Computed values

- GaAuCr4C2 [P-6m2]: DFT-r2SCAN a 2.861 Å, c-axis length 12.77 Å
- CuPd5Mg4 [P4/mmm]: DFT-r2SCAN a 3.171 Å, c-axis length 15.04 Å, mass per unit volume 7.607 g cm⁻³, mean distance to the closest neighbouring atom 2.687 Å, separation of the closest pair of atoms 2.635 Å
- LaGe5 [Immm]: DFT-r2SCAN a 3.985 Å, lattice parameter b 6.330 Å, c-axis length 10.07 Å; vs measured: a = 4.029, b = 6.307, c = 9.978 Å (single crystal, single-crystal X-ray diffraction, on the paper's own axes)
- Y4GeBiSe2 [P2/m], Sn_Bi, substitution level 1/4: DFT-r2SCAN a 7.264 Å, lattice parameter b 4.211 Å, c-axis length 7.336 Å, ⟨d⟩ from the doped site to its 6 NNs 2.978 Å, volumetric strain based on volume per atom -0.068 %
- CrB-type PtNd: DFT-PBEsol a 3.885 Å, lattice parameter b 10.85 Å, c-axis length 4.341 Å, mass per unit volume 12.31 g cm⁻³, mean distance to the closest neighbouring atom 2.931 Å, separation of the closest pair of atoms 2.903 Å; vs measured: a = 3.846, b = 10.769, c = 4.542 Å (diffraction, on the paper's own axes)
- monoclinic WZnO4, H_O (3-fold site), substitution level 1/16: DFT-HSE06 a 4.695 Å, lattice parameter b 5.764 Å, c-axis length 4.932 Å, ⟨d⟩ from the doped site to its 3 NNs 2.072 Å, volumetric strain based on volume per atom 0.604 %
- ordered Mg0.5Zn0.5La2Ag [C2/m]: DFT-r2SCAN a 9.423 Å, lattice parameter b 5.439 Å, c-axis length 9.395 Å, mass per unit volume 6.308 g cm⁻³, mean distance to the closest neighbouring atom 3.205 Å, avg. distance from Zn to its 8 NNs 3.222 Å
- PbHgSr [Cmc21], Ta_Sr, substitution level 1/8: DFT-r2SCAN a 5.014 Å, lattice parameter b 8.844 Å, c-axis length 8.198 Å, ⟨d⟩ from the doped site to its 14 NNs 3.603 Å, volumetric strain based on volume per atom -0.773 %
- Ag2BeGeS4 [I-4], Se_S, 12.5% Se-doped: DFT-HSE06 a 5.709 Å, c-axis length 9.945 Å, ⟨d⟩ from the doped site to its 4 NNs 2.473 Å, volumetric strain based on volume per atom 1.923 %
- TiAu9 [C2/m], Cd substituting for Au (site 2 of 5), 1 in 27: DFT-r2SCAN a 9.134 Å, lattice parameter b 4.053 Å, c-axis length 9.388 Å, ⟨d⟩ from the doped site to its 12 NNs 2.927 Å, volumetric strain based on volume per atom 0.347 %
- Mg4Cd4Zn8AsTe15 [Cm]: DFT-r2SCAN a 27.06 Å, lattice parameter b 8.819 Å, c-axis length 8.776 Å
- PtFe2Mn [I4/mmm], Ni_Fe, substitution level 1/18: DFT-PBEsol (remark: not the ground state) a 3.590 Å, c-axis length 7.895 Å, ⟨d⟩ from the doped site to its 12 NNs 2.608 Å, volumetric strain based on volume per atom -0.329 %
- Ga3B3NAs5 [P2], Sn_As (site 1 of 3), substitution level 1/10: DFT-r2SCAN a 5.002 Å, lattice parameter b 5.348 Å, c-axis length 7.667 Å, ⟨d⟩ from the doped site to its 4 NNs 2.377 Å, volumetric strain based on volume per atom 2.130 %
- M-YTaO4 [C2/c], Al substituting for Ta, 1 in 4: DFT-r2SCAN a 6.992 Å, lattice parameter b 10.95 Å, c-axis length 5.051 Å, ⟨d⟩ from the doped site to its 4 NNs 1.816 Å, volumetric strain based on volume per atom -0.903 %
- Sn4Pt4Ba3 [I-42m], Sr_Ba, substitution level 1/9: DFT-r2SCAN a 8.482 Å, c-axis length 8.352 Å, ⟨d⟩ from the doped site to its 8 NNs 3.381 Å, volumetric strain based on volume per atom -0.556 %
- Ga2InAsSb2 [Pm], Si_As (next to 4 Ga), substitution level 1/4: DFT-r2SCAN a 7.525 Å, lattice parameter b 4.269 Å, c-axis length 10.66 Å, ⟨d⟩ from the doped site to its 4 NNs 2.436 Å, volumetric strain based on volume per atom -0.794 %
- HfMnF6 [Fm-3m]: DFT-r2SCAN a 8.209 Å
- Al2ScN3 [Cm]: DFT-PBEsol a 11.62 Å, lattice parameter b 3.241 Å, c-axis length 7.606 Å
- ullmannite (NiSbS): DFT-r2SCAN a 5.929 Å, mass per unit volume 6.773 g cm⁻³, mean distance to the closest neighbouring atom 2.432 Å, separation of the closest pair of atoms 2.380 Å; vs measured: a = 5.922 Å (cubic, same type as NiAsS), density = 6.7 g/cm³ (ullmannite)
- Ti3Al [P63/mmc], In substituting for Ti, 1 in 18: DFT-r2SCAN a 5.787 Å, c-axis length 4.648 Å, ⟨d⟩ from the doped site to its 12 NNs 2.911 Å, volumetric strain based on volume per atom 1.203 %
- wurtzite MgSe [P63mc]: DFT-HSE06 a 4.229 Å, c-axis length 6.813 Å; vs measured: a = 4.145, c = 6.723 Å (hexagonal)
- AlPd3 [Pm-3m]: DFT-r2SCAN a 3.875 Å, mass per unit volume 9.881 g cm⁻³, mean distance to the closest neighbouring atom 2.740 Å, avg. distance from Pd to its 12 NNs 2.740 Å
- Ti2ZrC3 [I4/mmm], Si_C (next to 2 Ti and 4 Zr), substitution level 1/15: DFT-r2SCAN a 3.221 Å, c-axis length 13.47 Å, ⟨d⟩ from the doped site to its 6 NNs 2.418 Å, volumetric strain based on volume per atom 3.804 %
- La4Ni3O8 [I4/mmm], C substituting for O (site 1 of 3), 1 in 16: DFT-PBEsol a 3.911 Å, c-axis length 26.15 Å, ⟨d⟩ from the doped site to its 2 NNs 1.787 Å, volumetric strain based on volume per atom 1.059 %